Relaxed structures from a DFT study of interstitial Ar in HfZrO4 (Cmmm)

They can include metastable forms and reference structures, such as a clean host or a free molecule. Learned potentials proposed many of the starting structures, and made any amorphous part.

A periodic cell (ArHf12O48Zr12, charge +2), relaxed in DD-RSH-CAM with forces of up to 0.21 eV/Å left:
73
Lattice="6.855 -6.8707 0 -6.855 -6.8707 0 0 0 -9.7154" pbc="T T T"
O -1.331 -10.279 -9.697
O -4.757 -6.948 -9.668
Hf 0.04 -0.044 -9.694
Hf -3.431 -10.207 -9.622
O 4.802 -6.961 -9.565
O 0.059 -12.432 -8.127
Zr 0.026 -10.327 -8.112
O 3.372 -9.015 -8.117
O 0.043 -8.208 -8.101
Zr -3.311 -6.861 -8.106
Zr 3.249 -6.901 -8.127
O 0.052 -5.614 -8.121
O -3.429 -4.802 -8.116
O 3.355 -4.79 -8.117
Zr 0.002 -3.492 -8.119
O 0.053 -1.383 -8.109
O -3.405 -8.983 -8.042
O 4.826 -6.888 -6.697
O -1.338 -10.35 -6.516
O 1.324 -10.308 -6.459
Hf -6.784 -6.899 -6.542
O -4.747 -6.912 -6.538
O -2.094 -6.886 -6.453
Hf 0.015 -6.911 -6.461
Hf -3.433 -3.455 -6.495
O -1.335 -3.51 -6.53
O 1.321 -3.483 -6.471
Hf 3.418 -3.505 -6.471
O 2.165 -6.939 -6.382
Zr 3.814 -6.907 -5.079
O -0.078 -12.462 -4.894
Zr -0.047 -10.332 -4.878
O -3.457 -9.049 -4.851
O 3.559 -9.021 -4.882
Zr -3.553 -6.942 -4.924
O 3.476 -4.861 -4.897
O -3.476 -4.831 -4.893
Zr -0.031 -3.444 -4.888
O -0.112 -1.334 -4.907
O -0.147 -8.211 -4.837
O -0.002 -5.589 -4.824
O -1.357 -10.34 -3.264
O 1.32 -10.33 -3.26
Ar 1.956 -7.579 -3.341
O -4.837 -6.937 -3.268
O 4.73 -6.919 -3.253
Hf -3.415 -3.58 -3.268
Hf 3.404 -3.499 -3.267
O 1.288 -3.358 -3.298
Hf -0.014 -0.023 -3.256
O -2.33 -6.865 -3.246
Hf -0.443 -6.821 -3.248
O -1.343 -3.57 -3.25
O 2.75 -5.232 -2.178
O -0.106 -8.211 -1.695
O -0.05 -5.592 -1.666
O -0.028 -12.462 -1.616
Zr -0.036 -10.34 -1.637
O -3.494 -9.048 -1.642
O 3.524 -9.048 -1.645
Zr -3.591 -6.936 -1.589
O -3.488 -4.838 -1.623
Zr 0.008 -3.46 -1.646
O -0.087 -1.348 -1.625
Zr 3.736 -7.02 -1.47
O 3.912 -4.826 -1.424
O 1.325 -10.31 -0.05
O 2.136 -6.964 -0.114
O -2.112 -6.93 -0.053
Hf 0 -6.928 -0.044
Hf -3.428 -3.486 -0.009
O -1.324 -3.498 -0.013
O 1.347 -3.478 -0.044

A periodic cell (ArHf12O48Zr12, charge +1, net moment 1 μB), relaxed in DD-RSH-CAM with forces of up to 0.14 eV/Å left:
73
Lattice="6.855 -6.8707 0 -6.855 -6.8707 0 0 0 -9.7154" pbc="T T T"
Hf -3.402 -10.245 -9.655
O -1.288 -10.205 -9.652
O -4.773 -6.929 -9.678
O -1.317 -3.453 -9.706
Hf 0.006 -0.037 -9.695
O 4.772 -6.92 -9.612
O 0.063 -12.427 -8.117
Zr 0.07 -10.316 -8.096
O -3.411 -8.97 -8.05
O 3.368 -9.004 -8.105
O 0.081 -8.199 -8.073
Zr -3.349 -6.856 -8.105
Zr 3.274 -6.89 -8.136
O 0.049 -5.604 -8.108
O -3.431 -4.794 -8.124
O 3.363 -4.788 -8.099
Zr 0.026 -3.491 -8.109
O 0.05 -1.371 -8.106
O 4.829 -6.905 -6.679
O -1.32 -10.331 -6.524
Hf -6.778 -6.893 -6.531
O -4.747 -6.912 -6.509
O -2.091 -6.879 -6.465
Hf -3.418 -3.47 -6.483
O -1.316 -3.516 -6.526
O 1.331 -3.466 -6.458
Hf 3.436 -3.456 -6.47
O 1.336 -10.304 -6.423
Hf 0.018 -6.908 -6.444
O 2.168 -6.938 -6.379
Zr 3.801 -6.891 -5.068
O 3.545 -4.853 -4.956
O -0.104 -12.463 -4.893
Zr -0.077 -10.328 -4.862
O 3.618 -9.042 -4.897
Zr -3.513 -6.992 -4.908
O -3.456 -4.84 -4.883
Zr -0.021 -3.427 -4.877
O -0.085 -1.331 -4.901
O -3.443 -9.057 -4.826
O -0.201 -8.205 -4.837
O 0.034 -5.58 -4.812
Ar 1.929 -7.796 -3.435
O 1.305 -10.378 -3.252
O -4.821 -6.918 -3.266
O 4.763 -6.947 -3.266
Hf -3.411 -3.59 -3.255
O 1.282 -3.323 -3.275
Hf -0.002 -0.014 -3.251
O -1.367 -10.367 -3.249
O -2.289 -6.836 -3.23
Hf -0.399 -6.77 -3.21
Hf 3.37 -3.661 -3.198
O -1.333 -3.586 -3.242
O 2.499 -5.501 -2.624
O -0.095 -8.194 -1.693
O -0.034 -12.456 -1.611
Zr -0.068 -10.341 -1.626
O -3.496 -9.041 -1.648
O 3.52 -9.021 -1.648
Zr -3.582 -6.962 -1.584
O -0.114 -5.57 -1.602
O -3.465 -4.83 -1.61
Zr 0 -3.438 -1.628
O -0.054 -1.339 -1.619
Zr 3.651 -6.877 -1.535
O 3.893 -4.759 -1.386
O 1.332 -10.304 -0.053
O 2.113 -6.936 -0.1
O -2.118 -6.95 -0.033
Hf -0.009 -6.933 -0.017
O 1.351 -3.483 -0.043
Hf -3.423 -3.439 -0.024

A periodic cell (ArHf12O48Zr12), relaxed in DD-RSH-CAM with forces of up to 0.11 eV/Å left:
73
Lattice="6.855 -6.8707 0 -6.855 -6.8707 0 0 0 -9.7154" pbc="T T T"
Hf -3.399 -10.231 -9.686
O -4.781 -6.898 -9.689
O -1.305 -3.488 -9.691
Hf -0.008 -0.041 -9.689
O -1.287 -10.237 -9.631
O 4.767 -6.88 -9.638
O 0.042 -12.434 -8.097
Zr 0.097 -10.32 -8.099
O 3.376 -8.974 -8.098
O -3.413 -8.917 -8.103
O 0.101 -8.2 -8.101
Zr 3.339 -6.856 -8.098
Zr -3.391 -6.805 -8.096
O 0.013 -5.601 -8.096
O -3.438 -4.758 -8.093
O 3.379 -4.755 -8.099
Zr 0.035 -3.503 -8.098
O 0.006 -1.375 -8.098
O -1.281 -10.23 -6.556
Hf 3.441 -10.281 -6.451
Hf -3.386 -10.227 -6.51
O -4.784 -6.898 -6.508
O -2.116 -6.907 -6.462
Hf -0.006 -6.934 -6.461
O 4.76 -6.885 -6.548
O -1.306 -3.474 -6.499
O 1.349 -3.477 -6.461
Hf -0.017 -0.041 -6.504
O 1.342 -10.306 -6.417
O 2.111 -6.892 -6.38
O 3.775 -4.734 -5.092
O -0.073 -12.469 -4.881
Zr -0.079 -10.365 -4.858
O 3.546 -9.029 -4.854
Zr -3.554 -6.976 -4.902
Zr 3.572 -6.758 -4.88
O -0.017 -5.578 -4.852
O -3.438 -4.825 -4.884
Zr 0.004 -3.438 -4.872
O 0.017 -1.357 -4.877
O -3.487 -9.033 -4.822
O -0.162 -8.208 -4.818
O 1.279 -10.491 -3.238
O -1.374 -10.387 -3.248
Ar 1.852 -8.038 -3.174
O 4.829 -7.06 -3.243
O -4.803 -6.891 -3.237
O -2.264 -6.813 -3.244
Hf -0.369 -6.775 -3.244
O 2.67 -5.76 -3.242
Hf 3.357 -3.77 -3.244
Hf -3.397 -3.593 -3.239
O -1.317 -3.583 -3.244
O 1.302 -3.423 -3.238
Hf 0.006 -0.035 -3.241
O -3.482 -9.033 -1.659
O -0.087 -12.47 -1.599
Zr -0.111 -10.369 -1.618
O 3.591 -9.041 -1.614
O -0.207 -8.212 -1.649
Zr -3.542 -6.979 -1.577
Zr 3.597 -6.75 -1.592
O -0.014 -5.58 -1.635
O -3.437 -4.829 -1.596
Zr -0.011 -3.438 -1.609
O 0.01 -1.358 -1.601
O 3.799 -4.729 -1.399
O 1.337 -10.304 -0.072
O 2.116 -6.892 -0.111
Hf 3.438 -10.288 -0.028
O -2.116 -6.895 -0.012
Hf -0.007 -6.931 -0.024
O 1.347 -3.48 -0.024

A periodic cell (ArHf12O48Zr12, charge -1, net moment 1 μB), relaxed in DD-RSH-CAM with forces of up to 0.10 eV/Å left:
73
Lattice="6.855 -6.8707 0 -6.855 -6.8707 0 0 0 -9.7154" pbc="T T T"
O -1.336 -10.354 -9.678
Hf -0.042 -6.872 -9.713
O 2.049 -6.935 -9.708
Hf 6.834 -6.889 -9.706
O -2.145 -6.798 -9.652
Hf -3.38 -3.443 -9.711
O 4.788 -6.867 -9.631
O -1.287 -3.541 -9.624
O 0.051 -12.423 -8.094
Zr 0.073 -10.315 -8.108
O -3.441 -8.961 -8.123
O 3.414 -8.982 -8.103
O -0.017 -8.22 -8.103
Zr 3.38 -6.854 -8.113
Zr -3.479 -6.838 -8.084
O 3.379 -4.743 -8.103
Zr 0.056 -3.477 -8.078
O 0.027 -1.359 -8.11
O 0.01 -5.561 -8.044
O -3.448 -4.754 -8.037
Hf -3.378 -10.272 -6.499
O -1.302 -10.283 -6.53
O 1.346 -10.27 -6.469
Hf 3.451 -10.247 -6.468
O -4.783 -6.896 -6.456
O -2.119 -6.941 -6.479
Hf -0.003 -6.928 -6.467
O 2.074 -6.903 -6.47
O 4.742 -6.902 -6.512
Hf 6.797 -6.91 -6.492
O -1.31 -3.369 -6.48
O 1.36 -3.431 -6.449
O -0.04 -12.434 -4.943
Zr 0 -10.347 -4.86
Zr -3.449 -6.909 -4.87
O -0.101 -5.52 -4.927
O -3.38 -4.781 -4.907
O 3.525 -4.718 -4.941
Zr 0.025 -3.407 -4.867
O -3.436 -8.985 -4.836
O 3.407 -9.002 -4.777
O 0.033 -8.189 -4.774
Zr 3.411 -6.843 -4.804
O 0 -1.325 -4.83
O 2.053 -6.308 -3.396
Hf 0.02 -13.663 -3.254
O 1.268 -10.716 -3.319
O -1.356 -10.321 -3.263
O -2.122 -6.751 -3.269
Hf -0.053 -6.695 -3.255
O 4.836 -6.728 -3.311
Hf -3.375 -3.611 -3.251
O -1.317 -3.563 -3.28
Hf 3.372 -3.531 -3.262
O -4.745 -6.856 -3.226
O 1.308 -3.429 -3.217
Ar 1.797 -8.542 -2.484
O -0.069 -12.411 -1.573
Zr -0.149 -10.347 -1.61
O -3.423 -8.995 -1.647
O -0.39 -8.138 -1.554
Zr -3.388 -6.926 -1.602
Zr 3.495 -6.84 -1.644
O -0.028 -5.501 -1.58
O -3.437 -4.806 -1.586
O 3.505 -4.738 -1.592
Zr -0.097 -3.378 -1.599
O -0.008 -1.315 -1.645
O 3.906 -9.092 -1.531
O 1.337 -10.249 -0.081
O -4.762 -6.891 -0.021
O 1.324 -3.426 -0.032
Hf 3.401 -3.42 -0.004

A periodic cell (ArHf12O48Zr12, charge -2), relaxed in DD-RSH-CAM with forces of up to 0.11 eV/Å left:
73
Lattice="6.855 -6.8707 0 -6.855 -6.8707 0 0 0 -9.7154" pbc="T T T"
O 1.381 -10.22 -9.71
O 2.042 -6.954 -9.711
Hf -0.045 -6.863 -9.703
Hf -3.386 -3.44 -9.703
O -1.354 -10.301 -9.648
O 4.777 -6.873 -9.648
O -2.152 -6.806 -9.641
O -1.28 -3.499 -9.64
O 0.038 -12.422 -8.099
Zr 0.044 -10.314 -8.115
O -3.459 -8.96 -8.114
O 3.445 -8.977 -8.094
O -0.023 -8.198 -8.094
Zr 3.379 -6.861 -8.115
Zr -3.485 -6.847 -8.082
O 3.386 -4.753 -8.099
Zr 0.054 -3.456 -8.082
O 0.026 -1.344 -8.114
O 0.002 -5.542 -8.038
O -3.436 -4.762 -8.038
Hf -3.368 -10.276 -6.493
O -1.312 -10.272 -6.507
O 1.352 -10.258 -6.473
Hf 3.43 -10.255 -6.465
O -4.786 -6.891 -6.451
O -2.122 -6.949 -6.48
Hf -0.006 -6.918 -6.465
O 2.072 -6.916 -6.472
O 4.736 -6.903 -6.508
Hf 6.792 -6.9 -6.492
O -1.31 -3.354 -6.48
O 1.353 -3.412 -6.451
O -0.05 -12.431 -4.959
O 3.473 -4.743 -4.959
Zr -3.449 -6.922 -4.869
O -0.094 -5.503 -4.929
O -3.337 -4.801 -4.929
Zr 0.017 -3.383 -4.869
Zr 0.009 -10.313 -4.799
O -3.431 -8.993 -4.829
O 3.408 -9.016 -4.77
O 0.016 -8.159 -4.769
Zr 3.413 -6.861 -4.798
O -0.001 -1.311 -4.828
O 1.37 -10.85 -3.376
O 2.053 -6.325 -3.376
Hf 0.03 -13.605 -3.259
O -1.411 -10.447 -3.309
O -2.126 -6.736 -3.266
O 4.834 -6.725 -3.307
O -1.305 -3.568 -3.266
Hf 3.392 -3.57 -3.259
O -4.739 -6.873 -3.225
Hf -0.061 -6.655 -3.245
Hf -3.37 -3.649 -3.245
O 1.306 -3.43 -3.225
Ar 1.713 -8.587 -2.553
Zr -0.047 -10.302 -1.664
O -3.42 -9.004 -1.656
Zr 3.47 -6.871 -1.663
O -0.012 -1.3 -1.656
O -0.042 -12.412 -1.574
O 3.833 -9.094 -1.553
O -0.409 -8.08 -1.552
Zr -3.383 -6.943 -1.597
O -0.019 -5.479 -1.564
O -3.414 -4.824 -1.565
O 3.465 -4.762 -1.574
Zr -0.05 -3.36 -1.597
Hf -3.402 -10.298 -0.006
O -4.764 -6.895 -0.022
Hf 6.826 -6.876 -0.007
O 1.332 -3.409 -0.022

A periodic cell (ArHf12O48Zr12, charge -2), relaxed in DD-RSH-CAM with forces of up to 0.12 eV/Å left:
73
Lattice="6.855 -6.8707 0 -6.855 -6.8707 0 0 0 -9.7154" pbc="T T T"
Hf -3.384 -10.287 -9.701
Hf 3.441 -10.288 -9.71
Hf -6.842 -6.867 -9.71
Hf -0.043 -6.857 -9.703
O 4.758 -6.819 -9.677
O -1.359 -10.291 -9.626
O 1.388 -10.222 -9.633
O -2.139 -6.78 -9.614
O -1.288 -3.47 -9.644
O 0.036 -12.42 -8.085
Zr 0.017 -10.307 -8.087
O -3.463 -8.935 -8.103
O 3.456 -8.942 -8.09
O 0.006 -8.169 -8.088
Zr 3.363 -6.858 -8.111
Zr -3.484 -6.818 -8.071
O 3.383 -4.745 -8.081
Zr 0.044 -3.445 -8.075
O 0.014 -1.323 -8.108
O 0.014 -5.526 -8.036
O -3.433 -4.741 -8.038
Hf -3.367 -10.246 -6.478
O -1.335 -10.231 -6.49
O 1.359 -10.243 -6.463
Hf 3.411 -10.245 -6.453
O -2.119 -6.921 -6.474
Hf -0.022 -6.908 -6.462
O 2.087 -6.885 -6.464
O 4.732 -6.881 -6.522
Hf 6.812 -6.884 -6.478
O -1.311 -3.343 -6.47
O -4.786 -6.865 -6.436
O 1.347 -3.388 -6.444
O -0.104 -12.449 -4.926
Zr -3.442 -6.886 -4.853
Zr 3.438 -6.816 -4.858
O -0.051 -5.496 -4.901
O -3.308 -4.785 -4.925
O 3.466 -4.735 -4.943
Zr 0.01 -3.372 -4.853
O -3.431 -8.971 -4.81
O 3.395 -8.975 -4.772
O 0.012 -8.121 -4.79
O 0.01 -1.3 -4.818
Zr 0.028 -10.296 -4.719
O 1.438 -10.949 -3.381
O -1.434 -10.506 -3.269
O 4.785 -6.851 -3.255
O -2.106 -6.754 -3.265
O 2.167 -6.412 -3.316
Hf 0.063 -13.606 -3.245
O -4.731 -6.881 -3.206
Hf -0.044 -6.669 -3.247
Hf -3.4 -3.612 -3.221
O -1.305 -3.534 -3.249
Hf 3.412 -3.525 -3.234
O 1.309 -3.435 -3.215
Ar 1.601 -8.603 -2.613
Zr 0.016 -10.303 -1.685
O -0.052 -12.423 -1.569
O -3.422 -8.986 -1.636
Zr -3.336 -6.926 -1.586
Zr 3.548 -6.843 -1.623
O 0.006 -5.485 -1.572
O -3.352 -4.817 -1.554
O 3.464 -4.764 -1.55
Zr -0.035 -3.364 -1.588
O -0.012 -1.293 -1.634
O 3.767 -9.018 -1.549
O -0.441 -8.08 -1.512
O 2.083 -6.929 -0.068
O -4.756 -6.866 -0.02
O 1.334 -3.399 -0.005
